First-principles data

With PBE, we obtain for Li₂PtH₄ [No. 139] an elastic constant C13 of 8.04 GPa, an elastic constant C33 of 67.26 GPa, an elastic constant C44 of 8.58 GPa, a Poisson's ratio (Hill average) of 0.275, a longitudinal speed of sound in a polycrystal of 3.138 km/s and a transverse speed of sound in a polycrystal of 1.749 km/s.

Calculations on HfZr₃N₄ [No. 164] (P = 8 GPa) with MACE-MPA-0 (machine-learned potential) yield a volume of 11.7 Å³/atom.

Calculations on wurtzite SiGe with HSE06@PBE yield a calculated smallest direct gap of 1.075 eV.

Calculations on a sheet of HfZrSe2Te2 (+6% uniaxial strain along a shortest lattice vector, other dimensions held) with PBE yield an energy relative to the unstrained cell of 22.21 meV/atom and a uniaxial stress, positive in tension of 2.737 N/m.

Calculations on theta-TaN [P-6m2] (+3% biaxial strain in the (0001) plane) with PBE yield a volume of 11.5 Å³/atom. When unstrained TaN (P-6m2) is measured, the volume is 10.78 Å³/atom (diffraction).

Calculations on a 2D form of carbon (strained -1.2% along both in-plane axes) with SCC-DFTB+LJ (tight binding) (remark: without LO-TO splitting) yield a top optical phonon of 1863 cm-1.

Calculations on TiZrO4 [Pmmn] (on the lattice of HfZrO4) with GW (G0W0@PBEsol) yield a calculated smallest direct gap of 3.591 eV. Measurements on unstrained TiZrO4 (alloy, Pbcn) find a band gap of 3.65 eV (diffuse reflectance at room temperature).

With PBE, we obtain for Rb₂WCl₆ [No. 225] a bulk modulus of 11 GPa.

With PBE, we obtain for RuRh [No. 221] a density of 11.74 g/cm³, a mean distance to the nearest neighbour of 2.656 Å, a lattice constant a of 3.067 Å and a shortest distance from Rh to another atom of 2.656 Å.

With PBEsol, we obtain for CdHgTe2 [P-4m2] (-1% biaxial strain in the (100) plane) a lowest optical phonon at the zone centre (negative if imaginary) of 22.57 cm⁻¹.

With SevenNet-0 (machine-learned potential), we obtain for Zn3SeTe2 [P3m1] (-2% biaxial strain in the (0001) plane) a volume of 26.9 Å³/atom.

Calculations on rutile titanium dioxide [No. 136] (+1% (001) biaxial strain, out-of-plane dimension fixed) with PBEsol (remark: without LO-TO splitting) yield a top optical phonon of 769 cm-1. Measurements on unstrained TiO2 (rutile, P42/mnm) find a highest zone-centre phonon of 826 cm⁻¹ (single crystal, B2g mode).